DFT results

- cubic GeTe in Fm3̄m, No. 225: HSEsol average volume per atom 25.6 Å3/atom; vs experimental value: volume 27.16 Å³/atom (diffraction)
- brucite Mg(OH)2 in P-3m1: PBEsol low-frequency dielectric constant 8.2; vs experimental value: static permittivity 8.9 (brucite)
- Eu3In2P4 in Pnnm: r2SCAN+rVV10 average volume per atom 24.8 Å3/atom; vs experimental value: volume 25.59 Å³/atom (90 K, diffraction)
- Zr₅Ge₃ in P6₃/mcm, No. 193: LDA magnetic moment per atom 0.00 μB/atom
- KV₂O₁₃I₃ in Ima2, No. 46: r2SCAN cell length a 13.795 Å, cell length b 10.260 Å, lattice constant c 8.103 Å; vs experimental value: a = 14.136, b = 10.201, c = 8.064 Å (293 K, diffraction, on the paper's own axes)
- ScAg2 in I4/mmm: r2SCAN+D4 formation energy -0.29 eV/atom
- CuLaOSe in P4/nmm, No. 129: AM05 cell length a 4.018 Å, lattice constant c 8.661 Å; vs experimental value: a = 4.067, c = 8.801 Å
- GdAlO3 perovskite in Pnma: HSE06+D3 K_0 214 GPa; vs experimental value: bulk modulus 191 GPa (orthorhombic perovskite, single crystal, single-crystal XRD)
- Sr4V2O4(Se2O5)(SeO3)4 in Fdd2, on the r2SCAN structure: B3LYP calculated E_g (direct) 4.45 eV; vs experimental value: band gap 2.66 eV (powder, UV-vis diffuse reflectance)
- AsSeI in P2₁/c, No. 14: optB86b-vdW (remark: it relaxed far from the starting structure) average volume per atom 28.9 Å3/atom; vs experimental value: volume 30.09 Å³/atom (diffraction)
- Be₁₂Ti in I4/mmm, No. 139: OFR2 K_0 127 GPa; vs experimental value: bulk modulus 117 GPa (D2b)
- spinel Cr₂HgS₄: HSE06+D3 (remark: D3 may have made this false; the highest of several) zone-centre longitudinal optic mode frequency 402 cm⁻¹